DFT results

crystal, space group, case, theory, remark, result
monoclinic NaBiSe2, No. 15, -, r²SCAN+rVV10, -, net magnetic moment μ 0.00 Bohr magnetons per atom
tetragonal TbRu2P2, No. 139, -, r2SCAN, -, shear modulus μ 108 GPa; Young's modulus 269 GPa
tetragonal Pb2NiF6, No. 138, -, r²SCAN+U+rVV10, -, V/N 13.5 Å³ per atom
RbYSiS4, P21, -, an estimate of Ce³⁺'s light (PBEsol ΔSCF and a learned potential's force constants), -, estimated Ce³⁺ Stokes shift 0.29 eV; estimated spectral width of each of the two luminescence bands of trivalent cerium at 300 K 212 meV
triclinic Ca16Si3BiSbTe7, No. 1, -, r2SCAN, -, enthalpy of formation -1.30 eV atom⁻¹
tetragonal Na2GaAlSe4, No. 121, -, HSEsol, -, calculated direct gap E_g^dir 3.25 eV; calculated electronic band gap E_g with SOC included 3.03 eV; crystal density 4.26 g cm⁻³; energy relative to competing phases 9 meV/atom
trigonal W18TcS35, No. 156, pH: 7, "a Pourbaix diagram (r²SCAN+rVV10, with tabulated energies of ions and oxides)", -, "energy above the Pourbaix hull at pH = 7 and E = 1.23 V 6.18 eV atom⁻¹; fraction of non-O, non-H atoms dissolved or released as gas at pH 7 and 1.23 V 100 %; V(O-containing solid products)/V(parent) at pH 7, E = 1.23 V 0.0"
MgWN2, P63/mmc, (10-13) surface, r²SCAN+rVV10, -, specific surface energy 3.20 J/m²
monoclinic La23PdO24(O2)12, No. 6, -, r2SCAN, -, shear modulus μ 48 GPa; Young's modulus 126 GPa
trigonal Au5Bi2Sb4, No. 164, (01-13) facet, r²SCAN+D4, perhaps lowered by a distortion, specific surface energy 0.57 J/m²
WNi13Pd2Al4, P4/m, -, r2SCAN, -, enthalpy of formation -0.38 eV atom⁻¹
orthorhombic Ca4Al6O12(O2), No. 42, (010) facet, r2SCAN, may be polar, specific surface energy 1.56 J/m²
cubic LiAuAl, No. 216, -, r2SCAN, -, calculated energy gap 0.00 eV
AgCu2VTe4, P-42m, interstitial H, "r²SCAN+rVV10, against HSE06's band edges", -, "E_C − E_D 0.62 eV; E_A − E_V 0.51 eV; trap depth of the deepest defect level, relative to the nearest band edge 0.51 eV; defect formation energy of interstitial hydrogen in the +1 charge state for E_F at the top of the valence band 1.39 eV"
triclinic LiLa4Au2As8, No. 1, -, r2SCAN, -, bulk modulus B_0 70 GPa
orthorhombic SiS2, Ibam, Al on Si's site, "the study of a defect (r²SCAN+rVV10, along one configuration coordinate)", relaxed again to a volume 8% smaller than its try's, acceptor-related photoluminescence bandwidth (room temperature) 0.17 eV
orthorhombic copper germanium sulfide (Cu2GeS3), No. 44, -, r2SCAN, -, V/N 18.3 Å³ per atom
Tl2MoO4, C2, -, HSE06, -, calculated energy gap 4.13 eV
orthorhombic CdAl2SiP4, No. 31, -, r2SCAN, -, crystal density 3.16 g cm⁻³; energy relative to competing phases 3 meV/atom; cohesive energy 3.82 eV atom⁻¹
trigonal Nd6Ge2RuS14, No. 143, -, r2SCAN, -, V/N 22.5 Å³ per atom
cubic calcium bromide (CaBr2), No. 205, (100) facet, r²SCAN+rVV10, -, specific surface energy 0.38 J/m²
La3InB, Pm-3m, -, r2SCAN, -, enthalpy of formation -0.27 eV atom⁻¹
trigonal NaHf3SnB5, No. 164, -, r2SCAN, -, net magnetic moment μ 0.00 Bohr magnetons per atom
hexagonal AlWO3(OH)3, No. 173, (10-10) facet, r²SCAN+rVV10, -, VBM depth below vacuum 8.15 eV
triclinic AgFe2F7, No. 2, (10-1) facet, r2SCAN, -, specific surface energy 0.40 J/m²
monoclinic NdHfGeTaO8, No. 5, -, r2SCAN, without LO-TO splitting, ω_max(Γ) 804 cm-1
tetragonal NiMn4O5, No. 87, (310) facet, r²SCAN+U, -, specific surface energy 0.85 J/m²
orthorhombic BaGa2Te2Se2, No. 66, -, r²SCAN+rVV10, -, shear modulus μ 17 GPa; Young's modulus 42 GPa
NaZn13-type BaCu13, -, -, r2SCAN, -, bulk modulus B_0 111 GPa
monoclinic zinc titanium nitride (ZnTiN2), No. 9, -, r²SCAN+rVV10, -, V/N 11.9 Å³ per atom
ZnSc2Se4 spinel, -, (100) facet, r²SCAN+rVV10, -, specific surface energy 0.71 J/m²
Nb2Be17, R-3m, -, r2SCAN, -, enthalpy of formation -0.21 eV atom⁻¹